Computed values

Crystal	Space group	System	measured	Method	Result
ordered CdSn₀.₅Si₀.₅P₂	I4̄, no. 82	temperature: 300	-	r²SCAN	r2SCAN BTE lattice thermal conductivity along c at 300 K 10.99 W/m·K
SrCaLaBiO6	P21	temperature: 300	-	r²SCAN	r2SCAN BTE lattice thermal conductivity along c at 300 K 2.06 W/m·K
RhSnS	P2₁/c, no. 14	temperature: 300, grain: 50	-	r²SCAN+rVV10	r2SCAN BTE lattice thermal conductivity along c at 300 K 15.98 W/m·K
YAlSe3	P21/c	temperature: 300, grain: 20	-	r²SCAN	r2SCAN BTE lattice thermal conductivity along c at 300 K 0.90 W/m·K
ordered In₀.₇₅Al₀.₂₅P	I4̄2m, no. 121	temperature: 300	-	r²SCAN+rVV10	r2SCAN BTE lattice thermal conductivity along c at 300 K 33.59 W/m·K
HfSnO₄	P2/c, no. 13	temperature: 300	-	r²SCAN	r2SCAN BTE lattice thermal conductivity along c at 300 K 17.93 W/m·K
ordered Mg₀.₂₅Zn₀.₇₅O	Pmn2₁, no. 31	temperature: 300, grain: 20	-	r²SCAN	r2SCAN BTE lattice thermal conductivity along c at 300 K 30.30 W/m·K
Si₂Se	P2₁2₁2, no. 18	temperature: 300	-	r²SCAN+rVV10	r2SCAN BTE lattice thermal conductivity along c at 300 K 2.21 W/m·K
In₃SbTe₃	Cm, no. 8	temperature: 300, grain: 20	-	r²SCAN+rVV10	r2SCAN BTE lattice thermal conductivity along c at 300 K 1.28 W/m·K
ZnHfN₂	Pna2₁, no. 33	temperature: 300, grain: 20	-	r²SCAN	r2SCAN BTE lattice thermal conductivity along c at 300 K 17.32 W/m·K
ordered Mg₀.₂₅Cd₀.₇₅S	Pmn2₁, no. 31	temperature: 300	-	r²SCAN	r2SCAN BTE lattice thermal conductivity along c at 300 K 7.35 W/m·K
stannite CuZn₂GaSe₄	I4̄2m, no. 121	-	-	r²SCAN	r2SCAN BTE lattice thermal conductivity along c at 300 K 9.94 W/m·K
chalcopyrite copper gallium ditelluride	-	temperature: 300, grain: 2	thermal conductivity 7.4 W/(m K) (300 K)	r²SCAN+rVV10	r2SCAN BTE lattice thermal conductivity along c at 300 K 13.20 W/m·K
ZrSnO₄	P2/c, no. 13	temperature: 300	-	r²SCAN+rVV10	r2SCAN BTE lattice thermal conductivity along c at 300 K 12.94 W/m·K; gain in phonon thermal conductivity at 300 K on removing isotope scattering (r2SCAN with a dispersion correction) 1.53 %
MgZnO2	Pna21	temperature: 300	-	r²SCAN	r2SCAN BTE lattice thermal conductivity along c at 300 K 26.99 W/m·K
Bi₃ScS₆	P2₁/m, no. 11	temperature: 300	-	r²SCAN+rVV10	r2SCAN BTE lattice thermal conductivity along c at 300 K 1.10 W/m·K
AgAlTe2	I-42d	temperature: 300	-	r²SCAN+rVV10	r2SCAN BTE lattice thermal conductivity along c at 300 K 1.43 W/m·K
Ca₂PbSnTe₄	R3̄m, no. 166	temperature: 300	-	r²SCAN+rVV10	r2SCAN BTE lattice thermal conductivity along c at 300 K 1.52 W/m·K
NaCuSe2	P21/c	temperature: 300	-	r²SCAN+rVV10	r2SCAN BTE lattice thermal conductivity along c at 300 K 0.93 W/m·K
lanthanum zirconium oxide	Fd3̄m, no. 227	temperature: 300	thermal conductivity 1.56 W/(m K) (pyrochlore)	r²SCAN	r2SCAN BTE lattice thermal conductivity along c at 300 K 2.32 W/m·K
ZnAl₂GeN₄	Pmn2₁, no. 31	temperature: 300	-	r²SCAN	r2SCAN BTE lattice thermal conductivity along c at 300 K 77.98 W/m·K
ordered Mg₀.₅Zn₀.₅S	Pna2₁, no. 33	temperature: 300, grain: 20	-	r²SCAN	r2SCAN BTE lattice thermal conductivity along c at 300 K 13.74 W/m·K
MgZn₂Se₃	Cmc2₁, no. 36	temperature: 300	MgZn2Se3 (alloy, P63mc): thermal conductivity 2.287 W/(m K) (295 K, photopyroelectric calorimetry)	r²SCAN+rVV10	r2SCAN BTE lattice thermal conductivity along c at 300 K 12.98 W/m·K
CaSn4Te5	Immm	temperature: 300	-	r²SCAN+rVV10	r2SCAN BTE lattice thermal conductivity along c at 300 K 0.87 W/m·K
aluminium arsenite	Pnma, no. 62	temperature: 300	-	r²SCAN+rVV10	r2SCAN BTE lattice thermal conductivity along c at 300 K 6.27 W/m·K